r²SCAN run on V5S4 (space group I4/m, No. 87), +0.5% [001] uniaxial strain finished: average volume per atom = 14.1 Å³ per atom [experimental value: unstrained V5S4 (I4/m): volume = 14.47 Å³/atom (diffraction)]
MACE-MPA-0 (machine-learned potential) run on Pb2FeTaO6 (space group Pmm2), +1% uniaxial strain along [001] (remark: not the ground state) finished: average volume per atom = 13.7 Å³ per atom
GGA-PBEsol run on BaAl2In2O7 (space group P63/m, No. 176), under an applied pressure of 4.5 GPa finished: average volume per atom = 13.5 Å³ per atom
HSE06+D3 run on C24H18N6 (space group P-1) finished: average volume per atom = 10.0 Å³ per atom [experimental value: volume = 10.20 Å³/atom (298 K, diffraction)]
vdW-DF-cx run on AgZrPd2 (space group P63/mmc, No. 194) finished: average volume per atom = 17.5 Å³ per atom
r²SCAN run on Cu2HgZrS2Te2 (space group C2, No. 5) finished: average volume per atom = 25.5 Å³ per atom
r²SCAN+D3(BJ) run on sulfur (space group P21/c, No. 14), (010) biaxial strain, ε = -1% finished: average volume per atom = 24.1 Å³ per atom [experimental value: unstrained S (P21/c): volume = 24.41 Å³/atom (diffraction)]
r²SCAN run on Ga2SbAs (space group Pmn21) finished: average volume per atom = 26.7 Å³ per atom
GGA-PBEsol run on Pt5Cu7 (space group Cm, No. 8) finished: average volume per atom = 13.0 Å³ per atom
GGA-PBEsol run on HfCo2Ni2In3 (space group P-4m2, No. 115) finished: average volume per atom = 14.8 Å³ per atom
MACE-MPA-0+D3(BJ) (machine-learned potential) run on MgGa2Se2S2 (space group C2) finished: average volume per atom = 23.1 Å³ per atom
r²SCAN run on Cs3FeS4 (space group I4/mmm, No. 139) (remark: not the ground state) finished: average volume per atom = 35.6 Å³ per atom
rev-vdW-DF2 run on HfTiBr6 (space group P-31m) finished: average volume per atom = 29.0 Å³ per atom
GGA-PBEsol run on Lu3Sc3Al2N (space group Fmm2, No. 42) finished: average volume per atom = 20.2 Å³ per atom
rVV10 run on C4H6N6O3 (space group C2/c) finished: average volume per atom = 9.5 Å³ per atom [experimental value: volume = 9.76 Å³/atom (100 K, diffraction)]
rev-vdW-DF2 run on Hf5S2Se4Te4 (space group P3m1, No. 156) finished: average volume per atom = 26.2 Å³ per atom
r²SCAN run on CaPb3Ge2O8 (space group C2), -1% uniaxial strain along [010] finished: average volume per atom = 15.2 Å³ per atom
PBEsol+D3 run on Ga3PAs2 (space group I-4m2, No. 119) finished: average volume per atom = 21.9 Å³ per atom
HSE run on Ti2FeN (space group R-3m, No. 166) finished: average volume per atom = 12.3 Å³ per atom
HSE run on CsNaPdSe2 (space group Imm2, No. 44) finished: average volume per atom = 29.6 Å³ per atom
PET-OMAD-S (machine-learned potential) run on Na2SnBrI3 (space group I4mm, No. 107), under an applied pressure of 3 GPa finished: average volume per atom = 35.7 Å³ per atom
rVV10 run on C8H8ClNO6 (space group P-1, No. 2) finished: average volume per atom = 9.9 Å³ per atom [experimental value: volume = 10.37 Å³/atom (223 K, diffraction)]
r²SCAN run on GaAl4N5 (space group Imm2, No. 44) finished: average volume per atom = 10.6 Å³ per atom
GGA-PBEsol run on CoIn (space group Pm-3m, No. 221) finished: average volume per atom = 14.5 Å³ per atom